| Crystal | Space group | Functional | Result | measured |
|---|---|---|---|---|
| PaCI | R-3m | DFT-HSE06 | theoretical minimum direct band gap 1.32 eV | - |
| SrCaSi2N4 | P2_1 | DFT-HSE06 | theoretical minimum direct band gap 5.14 eV | - |
| Cs5Co2F12 | P4/m | r2SCAN+U | theoretical minimum direct band gap 0.79 eV | - |
| K2Na2OCl2 | I4/mmm | DFT-HSE06 | theoretical minimum direct band gap 3.48 eV | - |
| Na2AgLuCl6 | P2_1/c | DFT-HSE06 | theoretical minimum direct band gap 5.29 eV | - |
| YCuOSe | P4/nmm | r2SCANh | theoretical minimum direct band gap 2.45 eV; ρ 6.28 g/cm3; formation energy with respect to competing phases -10 meV per atom | optical gap = 2.58 eV (polycrystal, bulk) |
| KLuTiO4 | P4/nmm | DFT-HSE06 | theoretical minimum direct band gap 3.77 eV; ρ 5.74 g/cm3; formation energy with respect to competing phases 12 meV per atom | - |
| BaIn2P2 | P2_1/m | DFT-HSE06 | theoretical minimum direct band gap 0.95 eV | - |
| cesium hexafluorostannate | P-3m1 | DFT-HSE06 | theoretical minimum direct band gap 8.13 eV | - |
| calcium iron hydride | Fm-3m | DFT-r2SCAN | theoretical minimum direct band gap 2.05 eV | - |
| WTeSe | P6_3mc | DFT-HSE06 | theoretical minimum direct band gap 1.70 eV | - |
| TcO(SO4) | C2/c | DFT-r2SCAN | theoretical minimum direct band gap 0.74 eV | - |
| LaIBr2 | Cmcm | DFT-HSE06 | theoretical minimum direct band gap 3.32 eV | - |
| RbPdCrF6 | Pnma | r2SCAN+U | theoretical minimum direct band gap 2.06 eV | - |
| LiLu2CuSe4 | R-3m | DFT-HSE06 | theoretical minimum direct band gap 1.91 eV | - |
| CsAg2F7 | C2/c | DFT-HSE06 | theoretical minimum direct band gap 3.09 eV | - |
| lithium fluoride | P6_3/mmc | DFT-HSE06 | theoretical minimum direct band gap 10.40 eV; ρ 2.56 g/cm3 | LiF (Fm-3m): band gap = 13.7 eV (single crystal, optical absorption); LiF (cubic, Fm-3m): density = 2.635 g/cm³ (293 K) |
| Li3CrF6 | R-3 | r2SCAN+U | theoretical minimum direct band gap 4.25 eV | - |
| Li2BaF4 | P2 | DFT-HSE06 | theoretical minimum direct band gap 9.02 eV | - |
| inverse trirutile Cr2WO6 | - | DFT-HSE06 | theoretical minimum direct band gap 3.08 eV | - |
| BeScAlS4 | P2_1/c | r2SCANh | theoretical minimum direct band gap 2.41 eV; ρ 2.50 g/cm3; formation energy with respect to competing phases 26 meV per atom | - |
| Ca3AsN | Pnma | DFT-HSE06 | theoretical minimum direct band gap 1.68 eV | - |
| AgCuCl4 | P-1 | DFT-HSE06 | theoretical minimum direct band gap 1.60 eV | - |
| Li3Ca3AsP2 | P-62m | DFT-HSE06 | theoretical minimum direct band gap 2.03 eV | - |
| TlCdO2Cl | C2/m | DFT-HSE06 | theoretical minimum direct band gap 1.40 eV; ρ 6.94 g/cm3; formation energy with respect to competing phases 76 meV per atom | - |
| TlAlTe2 | I-4m2 | DFT-HSE06 | theoretical minimum direct band gap 1.71 eV | - |
| orthorhombic YMnO3 | Pnma | DFT-r2SCAN | theoretical minimum direct band gap 1.18 eV | YMnO3 (P63cm): optical gap = 1.35 eV (powder, absorption edge) |
| LaSeI | P6_3/mmc | HSEsol | theoretical minimum direct band gap 0.99 eV; ρ 6.70 g/cm3 | - |
| UZr2O6 | Pmmn | r2SCAN+rVV10 | theoretical minimum direct band gap 0.84 eV | - |
| tetragonal perovskite potassium niobium oxide | - | DFT-HSE06 | theoretical minimum direct band gap 3.83 eV | - |
| RbK2AlO3 | C2/m | DFT-HSE06 | theoretical minimum direct band gap 4.51 eV | - |
| 2H-YCuO2 | - | DFT-PBE | theoretical minimum direct band gap 2.66 eV | - |